K4Ti2(PO4)F9 (P21/c): theory against experiment

Volume. Calculations give 15.36 Å³/atom with r2SCAN. In the lab it is 15.61 Å³/atom (298 K, diffraction).